low cristobalite (silica), (001) surface, 8.8 Å film
functional: DFT (LDA)
remark: doubtful: it includes the strain energy of another functional's geometry
specific surface energy: 2.20 J m-2
experiment: SiO2 (phase not stated): mean surface energy = 0.2577 J/m² (powder, filler surface in air, sum of dispersion and polar components, gravimetric wetting measurement)

α-tantalum hemicarbide (P-3m1), F_C defect, 1 in 9
functional: DFT (r2SCAN)
N(E) within ~0.4 eV of E_F: 0.361 states/eV per atom

Ga2InSe3 (Cm), ultrathin sheet, 1 layer
functional: r2SCAN+D3(BJ)
average nearest-neighbor distance: 2.500 Å
thickness d from the bottommost to the topmost atom: 5.172 Å
cell length a: 3.833 Å
b-axis lattice constant: 19.94 Å

Ta2VN3 (P3)
functional: PET-OMAD-S (machine-learned potential)
formation energy per atom: -1.27 eV atom⁻¹

Be2Cd2Se3Te (Pmm2)
functional: DFT (PBE)
electron effective mass m*: 0.13 m_0

FeBr3 (iron(III) bromide) (R-3), under -2.4% of biaxial strain in the (0001) plane
functional: hybrid DFT (HSE06)
theoretical widest gap in the density of states around E_F: 2.262 eV
theoretical E_LUMO − E_HOMO: 2.262 eV
largest local spin magnetic moment μ_spin: 3.998 μB
experiment: unstrained FeBr3 (R-3): ordered moment = 4.9 μB (single crystal, for Fe, 4.8 K, single-crystal neutron diffraction)

ferroelectric lithium tantalate (R3c)
functional: PET-MAD-S 1.6 (machine-learned potential)
volume per atom: 10.5 Å3/atom
experiment: volume = 10.56 Å³/atom (diffraction)

anti-CdI2-type Ti2O (P-3m1), (10-10) surface, 7.7 Å film
functional: DFT (LDA)
N(E) within ~0.2 eV of E_F: 1.404 states/eV per atom

(110)-oriented GePd2Si surface (P4/mmm), 6.5 Å film
functional: DFT (PBEsol)
theoretical band gap: 0.00 eV

(110)-oriented B1 sodium iodide surface, 9.1 Å film
functional: DFT (PBE)
electron affinity: 2.51 eV
experiment: NaI (Fm-3m): electron affinity = 1.5 eV

(100)-oriented GeSiSn surface (Imm2), 6.2 Å film, hydrogen-capped
functional: DFT (r2SCAN)
VBM depth below vacuum: 4.76 eV

orthorhombic ruthenium diboride, neutral V_Ru defect, 24-atom cell, B-rich
functional: AM05
remark: doubtful: it includes the strain energy of another functional's geometry
E_form: 3.68 eV

HgTi3 (Pm-3m), Cd_Hg defect, 1 in 8
functional: DFT (LDA)
ΔE_sub: 0.56 eV

Al3PSb2 (I-4m2)
functional: PET-OMAD-S (machine-learned potential)
volume per atom: 25.9 Å3/atom

Cl2CsO6Rb (R3m), Te_Cl defect (site 2 of 2), 1 in 6
functional: HSE06@PBE
theoretical widest gap in the density of states around E_F: 4.314 eV
theoretical E_LUMO − E_HOMO: 1.730 eV
net μ_spin per cell: 1 μB
largest local spin magnetic moment μ_spin: 0.145 μB

AsO10PSb2 (C2)
functional: DFT (PBE)
electron effective mass m*: 0.53 m_0